Computed values

When Al2MoO6 in Pbcn is calculated with r²SCAN, the formation energy per atom is -2.71 eV/atom.
We ran r2SCAN+rVV10 on In$_{3}$ScS$_{6}$ in I$\bar{4}$m2 and found that its calculated band gap is 1.74 eV.
We ran PBEsol+DMFT at 600 K, paramagnetic on Ti$_{2}$ScN$_{2}$ in Immm and found that its DMFT mass enhancement is 1.14, its Sommerfeld constant per formula unit calculated within DMFT is 6.9 mJ/(mol K²), its equal-time local moment from DMFT is 1.49 μ_B, its long-time μ$_{loc}$ (DMFT) is 0.10 μ_B and its energy gap from paramagnetic DMFT is 0.0 eV.
When CuIn3Te5 in Cc is calculated with r2SCAN+rVV10, the calculated band gap is 0.69 eV.
We ran HSE06 on PdSiS$_{3}$ in Cmmm and found that its calculated band gap is 2.18 eV.
We ran r²SCAN on Cr$_{7}$Zr$_{8}$Si$_{15}$ in C2 and found that its crystal density is 5.54 g/cm^3, its atomisation energy per atom is 5.23 eV/atom and its Fermi-level density of states is 0.311 per eV per atom.
When CrGa$_{2}$ScSe$_{6}$ in Pmn2$_{1}$ is calculated with r2SCAN+rVV10, the formation energy per atom is -1.05 eV/atom.
When the (110) surface of PdGaAl in F-43m is calculated with r²SCAN, the E$_{surf}$ is 1.24 J/m^2.
When SrO$_{2}$(001) in C2 is calculated with r²SCAN, the E$_{surf}$ is 0.11 J/m^2.
We ran r2SCAN+U+rVV10 on TiPbO$_{2}$ in Cmcm and found that its volume is 16.4 Å³ per atom.
When TaLi$_{2}$O$_{3}$ in Ama2 is calculated with r²SCAN, the volume is 9.2 Å³ per atom.
We ran r²SCAN on Pt$_{2}$Mn$_{3}$Ca in P6/mmm and found that its G-modulus is 51 GPa and its elastic modulus is 129 GPa.
We ran r²SCAN on GaInZn$_{3}$N$_{4}$ in P6$_{3}$mc and found that its volume is 12.5 Å³ per atom.
We ran r²SCAN on ScMnN$_{2}$ in Pmmn and found that its crystal density is 5.12 g/cm^3, its energy relative to the most stable decomposition products is 54 meV per atom and its atomisation energy per atom is 5.54 eV/atom.
We ran r²SCAN on Fe$_{5}$LaP$_{3}$(150) in Cmcm and found that its work function φ is 4.06 eV.
When the (013) surface plane of TcNi2B2 in Pmmn (ISPIN = 1) is calculated with r²SCAN, the E$_{surf}$ is 2.57 J/m^2.
When Bi2Cu2O5 in C2/m is calculated with r2SCAN+rVV10, the crystal density is 8.73 g/cm^3, the energy relative to the most stable decomposition products is 122 meV per atom and the atomisation energy per atom is 4.07 eV/atom.
We ran PBEsol+DMFT at 600 K with a fixed double counting on Al$_{2}$Mn$_{6}$NbTi$_{3}$ in P3m1 (double counting: fixed, bands: pbesol, kelvin: 600) and found that its magnetic-ion character at the poorer band edge in DMFT, set to 0 if gapless or if a wide band determines the gap is 0.00 %.
When the (001) surface of NiPd6Sb in P4/nmm is calculated with r²SCAN, the E$_{surf}$ is 1.33 J/m^2.
When CoNi2P in P4/nmm is calculated with r2SCAN+rVV10, the volume is 11.0 Å³ per atom.
When NiSb$_{3}$O$_{6}$ in P$\bar{1}$ is calculated with r2SCAN+U+rVV10 (remark: the magnetic order is undecided), the magnetization M is 0.10 Bohr magnetons per atom.
We ran r²SCAN on C5A3 (Al$_{6}$Ca$_{5}$O$_{14}$) and found that its volume is 12.7 Å³ per atom. When Al6Ca5O14 (Cmc21) is measured, the volume is 12.70 Å³/atom (diffraction).
We ran r²SCAN on Al$_{3}$Ni$_{2}$Y(0001) in P6/mmm (no spin) and found that its E$_{surf}$ is 1.80 J/m^2.
When Ga$_{2}$MoB in P$\bar{1}$ is calculated with r²SCAN, the formation energy per atom is -0.21 eV/atom.
We ran r2SCAN+U on Mn$_{9}$Li$_{2}$GeO$_{12}$ in P3m1 and found that its magnetisation μ₀M with spins free to rotate is 0.00 T and its net magnetization per magnetic atom after relaxation of the spin directions is 0.00 μ_B.
When CoFeP in F$\bar{4}$3m is calculated with r²SCAN, the formation energy per atom is -0.26 eV/atom.
When Pd$_{2}$CoZr in Fm$\bar{3}$m is calculated with r²SCAN, the crystal density is 9.42 g/cm^3, the energy relative to the most stable decomposition products is 297 meV per atom, the atomisation energy per atom is 4.99 eV/atom and the Fermi-level density of states is 0.75 per eV per atom.
When AlPO$_{4}$(101) in I4$_{1}$ is calculated with r²SCAN (remark: may be polar), the E$_{surf}$ is 1.14 J/m^2.
We ran r²SCAN on V$_{4}$In$_{7}$Se$_{14}$ in P3 and found that its calculated band gap is 0.00 eV.
When Bi2Mg9Te6 in C2 is calculated with r2SCAN+rVV10, the magnetization M is 0.00 Bohr magnetons per atom.
We ran r²SCAN on Ti7Ge in C2/m and found that its formation energy per atom is -0.18 eV/atom.
When InAlSnO5 in Cc is calculated with r2SCAN+rVV10, the formation energy per atom is -2.29 eV/atom.